PBEsol gives Hf$_{4}$ZrCN$_{4}$ [Imm2, #44] (biaxial ε$_{∥}$ = -1.6%, (001) plane) a calculated E$_{g}$ of 0.0 eV.

PBE gives thallium cadmium triiodide [Cmcm, #63] (same cell size and shape as TlGeI$_{3}$) a calculated E$_{g}$ of 2.1 eV.

B3LYP predicts that the aluminum indium phosphide Al$_{3}$InP$_{4}$ [P$\bar{4}$3m, #215] has a calculated E$_{g}$ of 3.2 eV.

WC predicts that MgZn3O4 [P3m1] (+1.6% biaxial strain in the (0001) plane) has a calculated E$_{g}$ of 1.1 eV. In experiments on Mg0.25Zn0.75O (alloy, wurtzite, P63mc), the band gap is 3.8 eV (film, 300 K, optical absorption).

MS2 predicts that the titanium tungsten tantalum carbide TiWTaC$_{3}$ [P3m1, #156] has a calculated E$_{g}$ of 0.0 eV.

PW91 gives wurtzite CdSe [P63mc] a calculated E$_{g}$ of 0.6 eV. Measurements on it find a band gap of 1.7 eV (hexagonal).

RPBE predicts that the titanium carbide Ti$_{8}$C$_{5}$ [R$\bar{3}$m, #166] (biaxial ε$_{∥}$ = -3.6%, (0001) plane) has a calculated E$_{g}$ of 0.0 eV.

optB88-vdW gives the hafnium zirconium selenide Hf$_{2}$ZrSe$_{6}$ [P$\bar{3}$m1, #164] (biaxial ε$_{∥}$ = -3%, (0001) plane) a calculated E$_{g}$ of 0.0 eV.

r²SCAN predicts that hexagonal InGaO$_{3}$ (under 1.5 GPa) has a calculated E$_{g}$ of 2.2 eV. Experimentally, InGaO3 (β-Ga2O3 type, C2/m) at ambient pressure has a band gap of 3.3 eV (approximate).

PBE gives Mo$_{2}$SbS$_{2}$ [P2$_{1}$/m, #11] (biaxial ε$_{∥}$ = -3%, (001) plane) a calculated E$_{g}$ of 0.0 eV.

PW91 predicts that WSiC2 [P3m1] has a calculated E$_{g}$ of 0.0 eV.

HSE06@PBE predicts that Li7TaO6 [R3] has a calculated E$_{g}$ of 6.4 eV.

HSE06@PBE gives the lead zinc telluride PbZnTe$_{2}$ [P3m1, #156] a calculated E$_{g}$ of 0.8 eV.

HSE06 predicts that Bi3V3N8 [Pm] (-2.4% uniaxial strain along [100]) has a calculated E$_{g}$ of 1.0 eV.

PBE+D3 predicts that As$_{2}$Si$_{3}$O$_{9}$ [P6$_{3}$/m, #176] has a calculated E$_{g}$ of 4.7 eV.

PBE gives Ti2N2O [Cmc21] a calculated E$_{g}$ of 2.1 eV.

PBE gives KSrCO$_{3}$F [P$\bar{6}$m2, #187] (biaxial ε$_{∥}$ = +2%, (11$\bar{2}$0) plane) a calculated E$_{g}$ of 4.0 eV. When unstrained KSrCO3F (P-6m2) is measured, the optical gap is 6.36 eV (single crystal, UV transmission cut-off wavelength).

GW (G0W0@PBEsol) gives AlInN2 [P3m1] a calculated E$_{g}$ of 1.8 eV. Measurements on Al0.5In0.5N (alloy, wurtzite, P63mc) find an optical gap of 2.56 eV (film, sputtered on sapphire, degenerate n-type 10^20-10^21 cm-3, Burstein-Moss shifted).

GW (G0W0@PBE) predicts that Ga$_{2}$PAs [Pmn2$_{1}$, #31] (biaxial ε$_{∥}$ = +1%, (001) plane) has a calculated E$_{g}$ of 1.7 eV. In the lab, unstrained GaP0.5As0.5 (alloy, F-43m) shows a band gap of 2.05 eV.

r²SCAN predicts that LaY [R-3m] has a calculated E$_{g}$ of 0.0 eV. In the lab, LaY (phase not stated) shows a band gap of 0 eV (a metal, no gap).

r²SCAN predicts that Ir$_{7}$Pt intermetallic [Cmmm, #65] has a calculated E$_{g}$ of 0.0 eV.

BLYP predicts that ZrTi2VSi4 [Pmm2] (on the lattice of TaTi2VSi4) has a calculated E$_{g}$ of 0.0 eV.

PBE gives Fe$_{7}$Co intermetallic [Im$\bar{3}$m, #229] a calculated E$_{g}$ of 0.0 eV.

r²SCAN gives SnPbSi$_{2}$Ge$_{4}$ [I$\bar{4}$, #82] (biaxial ε$_{∥}$ = -1%, (001) plane) a calculated E$_{g}$ of 0.2 eV.

LAK gives WVSe4 [P-6m2] (-0.75% uniaxial strain along [1-100]) a calculated E$_{g}$ of 0.0 eV.

HSE03 gives Ge$_{2}$ZrTiO$_{6}$ [Pmm2, #25] (under 12 GPa) a calculated E$_{g}$ of 2.1 eV.

HSE03 gives cubic strontium difluoride a calculated E$_{g}$ of 8.8 eV.

PBE predicts that In$_{3}$Bi intermetallic [Fm$\bar{3}$m, #225] has a calculated E$_{g}$ of 0.0 eV.

LDA gives a sheet of SnBiInTe4 (-0.75% biaxial strain in its plane) a calculated E$_{g}$ of 0.2 eV.

r²SCAN gives LiPd$_{7}$ intermetallic [Fm$\bar{3}$m, #225] a calculated E$_{g}$ of 0.0 eV.

TPSS gives the tantalum tungsten nitride TaW$_{2}$N$_{3}$ [R32, #155] a calculated E$_{g}$ of 0.0 eV.

PBEsol gives IrCoAl$_{4}$ intermetallic [Cmmm, #65] (under uniaxial strain of +1.5% in the [100] direction) a calculated E$_{g}$ of 0.0 eV.